Computed values

Q: What does DFT (r2SCAN) give for CaSnBi2O8 [Imm2]?
A: The average volume per atom is 14 Å3/atom.

Q: What does LAK give for Sc3TiP2 [P63/mmc] (at 6 GPa)?
A: The density of electronic states g(E) within roughly 0.4 eV on either side of the Fermi level is 0.634 states/eV per atom.

Task: estimate the r2SCAN+D3(BJ) result for C2Cl16Si6 [P-1] (at 4.5 GPa) (remark: doubtful).
Answer: hole conductivity effective mass (directional harmonic mean) 2.417 mₑ

Q: What does BEEF-vdW give for Fe3CuO [Pm-3m]?
A: The lowest ω_opt(Γ) (< 0 if imaginary) is 102.8 cm^-1.

Task: estimate the PET-OMat-S (machine-learned potential) result for BaLa2Se3 [P-3m1].
Answer: elastic constant C44 43.03 GPa, Poisson's ratio νH in the Hill approximation 0.284, longitudinal sound speed in the polycrystalline material 3.908 km/s, transverse elastic wave velocity in the polycrystal 2.145 km/s and Debye temperature ΘD from the average sound velocity 226.7 K

Task: estimate the DFT (r2SCAN) result for Ba2IrNiZn6 [R-3m] (-1% uniaxial strain along [1-100]).
Answer: average transverse strain 0.382 %

Task: estimate the DFT (PBEsol) result for Sc6C [P-31m].
Answer: density of electronic states g(E) within roughly 0.2 eV on either side of the Fermi level 1.706 states/eV per atom, G_VRH 27.27 GPa, Young's modulus E in the Hill approximation 71.10 GPa, elastic constant C11 113.3 GPa, elastic constant C12 44.55 GPa and elastic constant C13 27.53 GPa

Task: estimate the DFT (r2SCAN) result for Pb2Cd2SnS5 [I4mm] (-1% biaxial strain in the (110) plane).
Answer: ΔE vs. the undeformed cell 2.113 meV/atom and ⟨σ∥⟩ (tension positive) -1.294 GPa

Task: estimate the WC result for Heusler MnPd2Sb [Fm-3m] (remark: doubtful: it includes the strain energy of another functional's geometry).
Answer: formation energy from the elements -0.3 eV atom⁻¹

Q: What does HISS give for Y2PbC [P63/mmc] (on the lattice of Y2SnC)?
A: The density of electronic states g(E) within roughly 0.2 eV on either side of the Fermi level is 0.283 states/eV per atom.

Q: What does DD-RSH-CAM give for Cs2YbBrCl3 [C2/m] (remark: 4f levels left out)?
A: The theoretical band-gap energy is 8.0 eV.

Task: estimate the DFT (PBEsol) result for FeCo3Pt2Ni2 [P-4m2] (at 4 GPa).
Answer: magnetic moment per atom 1.3 μ_B/atom

Task: estimate the DFT (PBEsol) result for Nb2PtAl3 [P63/mmc].
Answer: density of electronic states g(E) within roughly 0.4 eV on either side of the Fermi level 0.425 states/eV per atom

Task: estimate the HSE03 result for A15 V3Co (+3% uniaxial strain along [110]).
Answer: theoretical band-gap energy 0.0 eV

Task: estimate the mBEEF result for UMo4C4 [I4/m].
Answer: density of electronic states g(E) within roughly 0.2 eV on either side of the Fermi level 0.768 states/eV per atom

Task: estimate the DFT (PBEsol) result for RbSeO4F [P-1].
Answer: formation energy from the elements -0.9 eV atom⁻¹

Task: estimate the MN12-L result for Re3Ir [Pm-3m] (+1% biaxial strain in the (001) plane).
Answer: density of electronic states g(E) within roughly 0.2 eV on either side of the Fermi level 0.708 states/eV per atom and average electron speed at the Fermi level 5.659 10⁵ m/s

Q: What does SCAN give for Na2WBr6 [Fm-3m]?
A: The density of electronic states g(E) within roughly 0.2 eV on either side of the Fermi level is 1.024 states/eV per atom.

Task: estimate the hybrid DFT (HSE06) result for sodium aluminum fluoride [I4/mmm].
Answer: me* 0.63 mₑ

Task: estimate the DFT (r2SCAN) result for AgCu [P4/mmm].
Answer: density of electronic states g(E) within roughly 0.2 eV on either side of the Fermi level 0.273 states/eV per atom

Task: estimate the r2SCAN+SOC result for CdBi2O6 [P-31m].
Answer: theoretical direct gap Eg,dir 0.570 eV

Q: What does DFT (r2SCAN) give for Al2B4N3As3 [Amm2] (remark: doubtful: it includes the strain energy of another functional's geometry)?
A: The formation energy from the elements is -0.2 eV atom⁻¹.

Q: What does DFT (LDA) give for Pd3WSe5 [R3]?
A: The density of electronic states g(E) within roughly 0.2 eV on either side of the Fermi level is 0.515 states/eV per atom.

Task: estimate the EAM (force field) result for Ta3Ti2W3 [Immm].
Answer: average volume per atom 17 Å3/atom

Experimentally, CrN (orthorhombic antiferromagnetic, Pnma) has an ordered moment of 2.36 μB (for Cr, neutron diffraction).
Q: What does DFT (r2SCAN) give for chromium mononitride [I4/mmm]?
A: The density of electronic states g(E) within roughly 0.4 eV on either side of the Fermi level is 0.141 states/eV per atom and the largest atomic spin magnetic moment is 2.656 Bohr magnetons.

Q: What does hybrid DFT (HSE06) give for Mn2CoAl [F-43m] (+1.5% biaxial strain in the (110) plane, other dimensions held)?
A: The largest atomic spin magnetic moment is 3.755 Bohr magnetons.

Task: estimate the DFT (r2SCAN) result for Cd5Zn2Se2Te5 [R3m] (+2.4% uniaxial strain along [0001]).
Answer: average transverse strain -0.698 %

Task: estimate the r2SCAN+D3(BJ) result for C8H8OSe2 [P-1] (at 1 GPa).
Answer: theoretical band-gap energy 1.8 eV

Task: estimate the hybrid DFT (HSE06) result for RbPbRhF6 [F-43m].
Answer: length of lattice vector a 8.189 Å, ρ_calc 6.164 g/cm3, average nearest-neighbor distance 2.170 Å, distance from rhodium to the closest atom in its first coordination shell 1.962 Å and maximum first-shell bond length around rhodium 1.962 Å

Q: What does PET-OMat-S (machine-learned potential) give for LaAg2Pb2 [I4/mmm] (remark: without LO-TO splitting)?
A: The highest Γ-point phonon frequency is 132 cm^-1.

Task: estimate the PET-OMat-S (machine-learned potential) result for Mn2TiS4 [Cm] (+1.6% biaxial strain in the (001) plane).
Answer: ΔE vs. the undeformed cell 1.962 meV/atom and ⟨σ∥⟩ (tension positive) 1.200 GPa

Task: estimate the MACE-MPA-0 (machine-learned potential) result for CsHg [Pm-3m].
Answer: formation energy from the elements -0.2 eV atom⁻¹